First-principles data

At the PET-OMat-S (machine-learned potential) level, Na2SeO3 in P321 (+0.75% (0001) biaxial strain) shows a volume per atom of 15 A^3/atom. When unstrained Na2SeO3 (P21/c) is measured, the volume is 14.03 Å³/atom (293 K, diffraction).

At the MACE-MPA-0 (machine-learned potential) level, Li2In2SSe3 in C2 shows a volume per atom of 26 A^3/atom.